Simulation summary

When a (0001) thin film of TaRu₃ (approximately 9 Å thick, with Co on the outermost Ru sites) is calculated with LDA (remark: doubtful), the E_vac − EF is 4.7 eV.
We ran rVV10 on a neutral Cu-on-Co antisite in Co3Cu3S8 (R-3m) (28-atom cell, from the pure elements) (remark: doubtful: it includes the strain energy of another functional's geometry) and found that its E_form is 1.6 eV.
When Mo substituting for Ti (next to 3 Ni and 11 Ti) in Ti13Ni2 (P-1) (7.69% Mo) is calculated with AM05, the electronic DOS in a window of about ±0.4 eV centered on the Fermi energy is 1.330 states/eV per atom.
When delta′-strontium metasilicate (P2₁/c) is calculated with MS1 (remark: doubtful: it includes the strain energy of another functional's geometry), the formation energy per atom is -3.1 eV/atom. In experiments on SrSiO3 (C2/c), the formation enthalpy is -1633 kJ/mol, or -3.386 eV/atom (298 K, Kubaschewski's thermochemical tables).
We ran PBEsol on the neutral V(Y) defect (14-fold site) in tetragonal Y₄AuAl₃ (P4/mmm) (32-atom supercell, elemental reference states) and found that its E_form is 1.6 eV.
We ran HSE06 on a (110) slab of tetragonal Ti₄RhAg (P4/mmm) (4.2 Å slab) and found that its E_vac − EF is 3.9 eV.
When the (101) surface of ZnSe (P42/mnm) (10.4 Å film) is calculated with HSE06, the VBM depth below vacuum is 6.4 eV. As measured, ZnSe (phase not stated) has an ionisation energy of 6.82 eV (photothreshold).
We ran HSE06 on the neutral V(Ti) defect (4-fold site) in rhombohedral Ti₈CN₄ (R3̄m) (26-atom supercell, elemental reference states) (remark: doubtful: it includes the strain energy of another functional's geometry) and found that its E_form is 4.2 eV.
We ran SevenNet-l3i5 (machine-learned potential) on a (100) slab of tetragonal Ti₂RuB₂ (P4/mbm) (11.6 Å slab) and found that its surface energy per unit area is 2.7 J m⁻².
When a (010) slab of monoclinic BaAgBiTe₃ (P2₁/m) (4.5 Å slab) is calculated with HISS, the calculated bandgap energy is 2.1 eV.
When trigonal V₂CS₂ (P3̄m1) is calculated with PBEsol+DMFT, the largest long-lived d-shell local moment in the paramagnetic state is 0.084 μB and the largest instantaneous d-shell magnetic moment is 1.745 μB.
When the (101) surface of MgZrN2 (I41/amd) (16.0 Å film) is calculated with TM, the VBM depth below vacuum is 4.2 eV.
We ran PET-OMat-S (machine-learned potential) on cubic RhPtNiGa (F4̄3m) and found that its V/N is 14 Å³ per atom.
When a (100) slab of orthorhombic SnPtO₄ (Cmmm) (16.3 Å slab) is calculated with r2SCAN, the average nearest-neighbor distance is 1.995 angstrom, the z_max − z_min of the slab's atomic positions is 15.69 angstrom and the closest atom–atom distance is 1.948 angstrom.
When the Y(Gd) defect in trigonal MgGdAg (P31m) (1-in-9 replacement) is calculated with PBEsol (remark: not the ground state), the lattice parameter a is 7.592 angstrom, the cell length c is 4.177 angstrom, the average distance from the dopant site to its 11 nearest neighbors is 3.258 angstrom and the atomic volume change ΔΩ/Ω0 is -0.262 %.
We ran r2SCAN on a (100) slab of monoclinic CoAg₃Cu₂ (C2/m) (12.3 Å slab) and found that its electronic DOS in a window of about ±0.2 eV centered on the Fermi energy is 0.357 states/eV per atom, its spin polarization P close to the Fermi level is -25.01 % and its maximum spin magnetic moment on a single atom is 1.926 μB.